We ran LDA on YSn<sub>3</sub> (space group Fm-3m) (P = 3 GPa) and found that its mean atomic volume is 25.1 Å3/atom.
When Ba<sub>2</sub>BiTaO<sub>6</sub> (space group P4/mmm) is calculated with PBE, the mean atomic volume is 16.4 Å3/atom.
We ran LDA on CuWS3Se (space group P3m1) (at 3 GPa) and found that its mean density of states in a window of roughly ±0.2 eV centred on E<sub>F</sub> is 0.618 states/eV per atom.
When LiZrPt<sub>2</sub> (space group Fm-3m) (P = 2 GPa) is calculated with PBEsol (remark: without LO-TO splitting), the highest optical phonon frequency at Γ is 385 1/cm.
We ran SCAN on zirconium silicate (space group F-43m) and found that its enthalpy of formation is -3.27 eV atom⁻¹. In experiments on ZrSiO4 (zircon, I41/amd), the formation enthalpy is -2033.4 kJ/mol (298 K).
When Mo<sub>3</sub>W<sub>5</sub>N<sub>8</sub> (space group Cm) is calculated with PBE, the mean density of states in a window of roughly ±0.4 eV centred on E<sub>F</sub> is 0.394 states/eV per atom.
When ScFeTa<sub>2</sub>O<sub>8</sub> (space group Imm2) is calculated with SevenNet-0 (machine-learned potential), the shear modulus (VRH average) is 83.32 GPa and the Hill Young's modulus E<sub>H</sub> is 217.4 GPa.
We ran SevenNet-l3i5 (machine-learned potential) on SrZrZn<sub>4</sub>Si<sub>4</sub> (space group P4mm) (remark: doubtful: it relaxed to a cell whose proportions differ from the given one's by over 8%) and found that its enthalpy of formation is -0.19 eV atom⁻¹.
When rock-salt GeC (space group Fm-3m) is calculated with WC (remark: doubtful: it includes the strain energy of another functional's geometry), the enthalpy of formation is 1.22 eV atom⁻¹.
When Si2CGe (space group R3m) is calculated with PET-OMat-S (machine-learned potential), the mean atomic volume is 15.3 Å3/atom.
We ran LDA on MnS (space group P63/mmc) (at 10 GPa) and found that its net spin moment is 0.00 μ_B/atom.
We ran MACE-MPA-0 (machine-learned potential) on Al<sub>3</sub>NPAs (space group P3m1) (remark: without LO-TO splitting) and found that its highest optical phonon frequency at Γ is 656 1/cm.
When NbP (space group I41md) is calculated with PBEsol, the shear modulus (VRH average) is 115.3 GPa, the Hill Young's modulus E<sub>H</sub> is 290.9 GPa, the C<sub>11</sub> is 347.8 GPa, the C<sub>12</sub> is 166.9 GPa, the C<sub>13</sub> is 134.4 GPa and the C<sub>33</sub> is 279.8 GPa. In the lab, it shows a C11 of 350 GPa (tetragonal non-centrosymmetric, single crystal, 77 K, ultrasound pulse-echo) and a C33 of 280 GPa (tetragonal, 1.8 K, ultrasound pulse-echo with density).
We ran rev-vdW-DF2 on Ga<sub>3</sub>B<sub>3</sub>N<sub>4</sub>As<sub>2</sub> (space group P3m1) and found that its mean atomic volume is 12.5 Å3/atom.
When TiTaC<sub>2</sub> (space group R-3m) (ε<sub>biax</sub> = +0.5% in the (0001) plane) is calculated with PBEsol, the a is 3.112 angstrom, the cell length c is 15.07 angstrom, the ρ is 9.964 g/cm³, the average nearest-neighbor distance is 2.186 angstrom, the minimum first-shell distance around Ti is 2.180 angstrom and the distance from Ti to its farthest first-shell neighbor is 2.180 angstrom.
When HfZrTiN<sub>3</sub> (space group P3m1) is calculated with PET-OMat-S (machine-learned potential), the bulk modulus B<sub>0</sub> is 243 GPa.
When SnSSe (space group P-3m1) is calculated with PET-MAD-S 1.6+D3(BJ) (machine-learned potential), the mean atomic volume is 24.4 Å3/atom.
We ran HSE06 on KTlAl<sub>2</sub>H<sub>8</sub> (space group Cmmm) and found that its theoretical minimum direct band gap is 3.227 eV.
We ran PET-OMat-S (machine-learned potential) on PbZnSeTe (space group Fmmm) and found that its softest optical mode frequency at q = 0 (negative if unstable) is -48.16 1/cm.
When In6PAs3Sb2 (space group P3m1) (+2.4% biaxial strain in the (0001) plane, other dimensions held) is calculated with PBE, the theoretical bandgap is 0.00 eV.
We ran PBE on 2H delafossite GaCuO<sub>2</sub> (remark: without LO-TO splitting) and found that its highest optical phonon frequency at Γ is 717 1/cm. Measurements on GaCuO2 (rhombohedral delafossite, R-3m) find a highest zone-centre phonon of 729 cm⁻¹ (Raman spectroscopy).
When Ca<sub>3</sub>Y<sub>3</sub>Sn<sub>2</sub> (space group Pmmm) (keeping the Ca<sub>3</sub>La<sub>3</sub>Sn<sub>2</sub> lattice) is calculated with PBEsol, the average nearest-neighbor distance is 3.471 angstrom and the average nearest-neighbor distance at the 12-coordinate Y site is 3.501 angstrom.
When Lu3Mn3Ga2Si (space group P-6) (-2% biaxial strain in the (0001) plane) is calculated with PET-OMat-S (machine-learned potential), the mean atomic volume is 18.0 Å3/atom. In experiments on unstrained Lu3Mn3Ga2Si (P-62m), the volume is 18.78 Å³/atom (diffraction).
We ran PBEsol on CoRu<sub>3</sub>Si<sub>8</sub> (space group Pm-3m) and found that its mean density of states in a window of roughly ±0.4 eV centred on E<sub>F</sub> is 0.533 states/eV per atom.
When a free-standing 2D crystal of MgSnS<sub>2</sub> is calculated with PBE, the average nearest-neighbor distance is 2.502 angstrom, the vertical distance between the top and bottom atoms is 4.748 angstrom, the a is 4.031 angstrom and the average nearest-neighbor distance at the 3-coordinate Mg site is 2.333 angstrom.
When KBiHf<sub>2</sub>O<sub>6</sub> (space group Pmm2) is calculated with HSE06@PBE, the theoretical minimum direct band gap is 4.959 eV.
We ran HSE03 on a free-standing 2D crystal of molybdenum diselenide and found that its theoretical minimum direct band gap is 1.897 eV.
We ran PBE+U on Li<sub>2</sub>CoCrF<sub>7</sub> (space group C2/m) and found that its net spin moment is 0.27 μ_B/atom.
When W3MoO12 (space group P4) is calculated with PET-OMat-S (machine-learned potential), the softest optical mode frequency at q = 0 (negative if unstable) is -135.6 1/cm.
When GeBiSb<sub>3</sub>S<sub>7</sub> (space group P3m1) is calculated with HSE06@PBE, the theoretical bandgap is 0.77 eV.
We ran PBE on GeSi<sub>2</sub>N<sub>4</sub> (space group P2<sub>1</sub>/m) (ε<sub>biax</sub> = +1% in the (001) plane) and found that its a is 7.871 angstrom, its lattice parameter b is 3.015 angstrom, its cell length c is 7.799 angstrom, its ρ is 3.832 g/cm³, its average nearest-neighbor distance is 1.762 angstrom and its minimum first-shell distance around Ge is 1.837 angstrom.
When BaSrO<sub>2</sub> (space group P4/mmm) (P = 12 GPa) is calculated with PBEsol, the theoretical minimum direct band gap is 1.565 eV.